Computed values

GGA-PBEsol run on AgTaO3 (space group Pm-3m, cubic) finished: volume = 12 Å³ per atom; vs expt.: AgTaO3 (R3c): volume = 12.10 Å³/atom (diffraction)
AM05 run on AgCuIn2Se2S2 (space group C2, monoclinic), 1 + 1 superlattice finished: volume = 25 Å³ per atom
GGA-PBE run on MnCo3 (space group Pmm2, orthorhombic) (remark: doubtful) finished: density of states within about 0.4 eV of the Fermi level = 1.441 states/eV per atom, spin polarisation near the Fermi level = -8.26 %, largest spin moment on one atom = 1.402 μB; vs expt.: Co0.75Mn0.25 (alloy, Fm-3m): ordered moment = 0.6 μB (for Co, average moment)
GGA-PBE run on LaPt2AlSi (space group P4/nmm) finished: formation energy = -1.1 eV per atom
MACE-MPA-0 (machine-learned potential) run on Fe2PdPtNi4 (space group Pmm2, orthorhombic), 1 + 1 superlattice finished: elastic Debye temperature = 416.0 K
MACE-MPA-0+D3(BJ) (machine-learned potential) run on cubic antiperovskite Sr3GeO (space group Pm-3m) finished: formation energy = -1.6 eV per atom
SCAN run on WS2, two-dimensional structure, two layers, turned 180°, S over S finished: electron affinity = 3.9 eV
PBE+D3(BJ) run on SbGaSe2Te, sheet, two layers, parallel, Se over Se finished: binding energy of the two layers = 0.445 J/m²
PBE+D3(BJ) run on PtSe2, sheet, two layers, turned 180°, Se over Se finished: ionization energy = 5.3 eV
r²SCAN+D3(BJ) run on tetragonal AgGaS2 finished: calculated band gap = 1.4 eV; vs expt.: band gap = 2.6 eV (chalcopyrite, direct, approximate)
HSE run on WTe2, sheet, two layers, turned 180°, Te over a hollow finished: electron affinity = 3.4 eV
PBE+D3(BJ) run on InGaSeTe, sheet, two layers, parallel, Se over a hollow finished: binding energy of the two layers = 0.297 J/m²